First-principles data

ilmenite cadmium metatitanate by optB86b-vdW -> ΔH_f -2.5 eV per atom; vs lab value: formation enthalpy = -1231 kJ/mol (298 K, Barin's thermochemical tables)